Computed values

- orthorhombic SiNCl (space group #59): r²SCAN+D4 computed bandgap energy 2.57 eV
- monoclinic Cs3PtSnGe3 (space group #11): a learned potential, on a structure that the potential relaxed and DFT didn't MLIP-relaxed volume (no DFT relaxation) 35.50 Å3/atom, ΔEf with both energy and relaxation from an ML potential instead of DFT -0.266 eV atom⁻¹, MLIP energy above competing phases (MLIP-relaxed structure, no DFT relaxation) 86 meV atom⁻¹
- NaBO2 (space group R-3c): DFT (PBEsol) cell volume per atom 10.9 Å3/atom; vs experimental value: volume = 11.08 Å³/atom (diffraction)
- hexagonal SrCuSi (space group #194): r2SCAN meta-GGA lowest plasma frequency ωp along any direction 1.03 eV, free-carrier plasma frequency along the direction where it is highest 5.93 eV, rms electron velocity at the Fermi level 5.62 10⁵ m/s, bulk resistivity times mean free path, ρ0λ 14.9 10⁻¹⁶ Ω m², best-axis resistivity scaling figure of merit ρ0 × λ 10.3 10⁻¹⁶ Ω m², ρ0λ along the worst transport axis 151.2 10⁻¹⁶ Ω m²